{"compound": "Cs2RbMg3H9", "space_group": "R-3m", "method": "HSEsol", "computed smallest valence-to-conduction band gap at the same k-point [eV]": 4.474}
{"compound": "YScSeS", "space_group": "No. 6", "method": "MACE-MPA-0 (machine-learned potential)", "volume per atom [Å^3/atom]": 21}
{"compound": "ordered In0.2Al0.8P", "space_group": "No. 160", "system": "+0.5% biaxial strain in the (0001) plane", "method": "BLYP+D3(BJ)", "strain energy [meV/atom]": 0.609, "average in-plane stress (tensile positive) [GPa]": 0.881}
{"compound": "SiC", "space_group": "No. 12", "expt.": "SiC (3-layer polytype, F-43m): highest zone-centre phonon = 795 cm⁻¹ (Raman)", "method": "PET-OMat-S (machine-learned potential)", "remark": "without LO-TO splitting", "maximum zone-center phonon frequency (no LO-TO splitting) [cm-1]": 929}